First-principles data

Q: What does HSE give for ordered MoS0.5Te1.5 (space group C2/m)?
A: The computed smallest direct gap is 1.401 eV.

Q: What does LDA give for the (010) Zn3CdS2Se2 surface (space group Cm) (7.9 Å thick layer)?
A: The computed smallest direct gap is 2.063 eV.

Q: What does HSE12s give for the (010) HgCu2GeSSe3 surface (space group Cm) (12.1 Å thick layer)?
A: The computed smallest direct gap is 1.372 eV.

Q: What does HSE give for the (11-20) PdLaP surface (space group P63/mmc) (4.2 Å thick layer)?
A: The computed smallest direct gap is 1.176 eV.

Q: What does LAK give for the (010) TeO2 surface (space group Ima2) (13.1 Å thick layer)?
A: The computed smallest direct gap is 3.183 eV.
Experiment gives bulk TeO2 (alpha-TeO2 (paratellurite), P41212) a smallest direct gap of 3.79 eV (powder, diffuse reflectance spectroscopy).

Task: estimate the r²SCAN result for the (001) surface of Rb2HgGeSe4 (space group I-42m) (6.9 Å film).
Answer: computed smallest direct gap 0.600 eV

Q: What does HSE give for BiCuBa (space group I41md) (remark: doubtful)?
A: The computed smallest direct gap is 0.327 eV.

Q: What does HSE give for the (11-20) Pb3Mg2S3Se2 surface (space group R-3m) (4.0 Å thick layer)?
A: The computed smallest direct gap is 3.147 eV.

Q: What does HSE06+D3 give for a sheet of SnSSe (space group C2/m) (2 layers)?
A: The computed smallest direct gap is 1.758 eV and the hole mass (harmonic mean over directions) is 0.363 m_e.

Task: estimate the HSE result for the (0001) surface of RbMo3Se3 (space group P63/m) (8.9 Å film).
Answer: computed smallest direct gap 0.694 eV

Task: estimate the r²SCAN result for the (111) cubic CeO2 surface (9.3 Å thick layer).
Answer: computed smallest direct gap 2.208 eV
Experimentally, bulk CeO2 (fluorite, Fm-3m) has a smallest direct gap of 3.37 eV (powder, diffuse reflectance).

Q: What does evGW0@r2SCAN give for an isolated sheet of WSTe (space group R3m) (2L)?
A: The computed smallest direct gap is 2.369 eV.

Task: estimate the HSE12s result for the (110) surface of SnGe3 (space group Pmm2) (10.6 Å film, hydrogen-capped).
Answer: computed smallest direct gap 1.488 eV

Q: What does HSEsol give for MoCo2Si3 (space group R3m)?
A: The computed smallest direct gap is 1.456 eV.

Q: What does HSE give for the (001) GaBiSe3 surface (space group P21/m) (20.0 Å thick layer)?
A: The computed smallest direct gap is 1.171 eV.

Task: estimate the r2SCAN+D3(BJ) result for an isolated sheet of RhTeBr (space group P21/m) (4L).
Answer: computed smallest direct gap 0.809 eV

Q: What does HSE give for the (010) In3P2As surface (space group Cc) (12.6 Å thick layer)?
A: The computed smallest direct gap is 1.605 eV.

Task: estimate the HSE result for BaLi2SiTe4 (space group I-42m).
Answer: computed smallest direct gap 1.414 eV

Task: estimate the HSE result for the (001) ZrKF5 surface (space group Immm) (9.1 Å thick layer).
Answer: computed smallest direct gap 8.298 eV

Task: estimate the HSE12s result for the (11-20) CsGeBiBr6 surface (space group P312) (14.5 Å thick layer).
Answer: computed smallest direct gap 3.542 eV

Q: What does r2SCAN+D3(BJ) give for FeC6Sn2N6 (space group P-3)?
A: The computed smallest direct gap is 3.916 eV.

Q: What does HSE give for an isolated sheet of ZrSnO3 (space group R-3) (2L)?
A: The computed smallest direct gap is 4.124 eV.

Task: estimate the HISS result for a film with its surfaces parallel to the (100) planes of HgCd2Te3 (~14 Å thick ({11-20} of the parent hexagonal lattice), outermost Te replaced by Se).
Answer: computed smallest direct gap 1.938 eV

Q: What does LDA give for the (10-10) surface of MgZn2O3 (space group P-3m1) (5.2 Å film)?
A: The computed smallest direct gap is 0.215 eV.
Experimentally, MgZn2O3 (alloy, P63mc) has a band gap of 3.99 eV (film, optical transmission).

Task: estimate the HSE06+D3 result for an isolated sheet of PtSe2 (space group R-3m) (3L).
Answer: computed smallest direct gap 1.671 eV

Task: estimate the r²SCAN result for the (10-10) surface of MgCdZnSe3 (space group P63mc) (10.8 Å film).
Answer: computed smallest direct gap 2.062 eV

Q: What does HSE give for the (100) K2S3 surface (space group Cmc21) (3.6 Å thick layer)?
A: The computed smallest direct gap is 2.765 eV.

Q: What does HISS give for a sheet of Ge8S3Se3Te2 (space group Cm) (2 layers)?
A: The computed smallest direct gap is 1.627 eV.

Q: What does r2SCAN+D3(BJ) give for the (100) surface of Al5PAsSb3 (space group Imm2) (8.4 Å film)?
A: The computed smallest direct gap is 1.157 eV.

Q: What does HISS give for the (100) GaInNSb surface (space group Pmn21) (9.6 Å thick layer)?
A: The computed smallest direct gap is 1.324 eV.

Q: What does LDA give for a film with its surfaces parallel to the (010) planes of WSrO4 (thickness ≈ 12 Å, indices referred to the ordered cell, S substituted for the outermost O)?
A: The computed smallest direct gap is 1.813 eV.

Q: What does HSE give for the (110) surface of Sr2ZnPAs (space group Cmc21) (4.1 Å film)?
A: The computed smallest direct gap is 1.653 eV.